We ran revTPSS on Th3P4-type La3S4 and found that its volume is 23.6 Å³ per atom. Experimentally, La3S4 (I-43d) has a volume of 23.52 Å³/atom (diffraction).
We ran r2SCAN+D3 on GdSi (space group Pnma) and found that its volume is 21.9 Å³ per atom. In the lab, GdSi (Pnma) shows a volume of 22.12 Å³/atom (diffraction).
We ran DFT (PBEsol) on chalcopyrite-type ZnSnSb2 and found that its volume is 31.0 Å³ per atom.
When CaMg2Bi2 (space group P-3m1) is calculated with DFT (PBEsol), the volume is 29.4 Å³ per atom. Measurements on it find a volume of 29.57 Å³/atom (173 K, diffraction).
When D024 TiNi3 is calculated with r2SCAN+rVV10, the volume is 11.3 Å³ per atom. As measured, TiNi3 (P63/mmc) has a volume of 11.67 Å³/atom (diffraction).
We ran B3LYP on antiperovskite Fe4N and found that its volume is 11.5 Å³ per atom. Experimentally, Fe4N (P-43m) has a volume of 10.89 Å³/atom (diffraction).
We ran DFT (LDA) on B1 BaO and found that its volume is 20.1 Å³ per atom.
We ran rVV10 on CsLu7S11 (space group Cmce) and found that its volume is 25.6 Å³ per atom. Experimentally, it has a volume of 25.13 Å³/atom (293 K, diffraction).
We ran BLYP on C15 TaCo2 and found that its volume is 13.1 Å³ per atom. When it is measured, the volume is 12.59 Å³/atom (diffraction).
We ran optB86b-vdW on A15 V3Sn (space group Pm-3n) and found that its volume is 14.9 Å³ per atom. In the lab, it shows a volume of 15.44 Å³/atom (diffraction).
When HfNiSn half-Heusler is calculated with optB88-vdW, the volume is 18.9 Å³ per atom. Experiment gives it a volume of 18.77 Å³/atom (diffraction).
We ran PBE0 on beta-SrCN2 and found that its volume is 17.2 Å³ per atom. Experiment gives it a volume of 17.12 Å³/atom (293 K, diffraction).